monoclinic Ce3Al: theory against experiment

Volume: calculated: r²SCAN 26.36 Å³/atom | expt.: 28.43 Å³/atom (diffraction)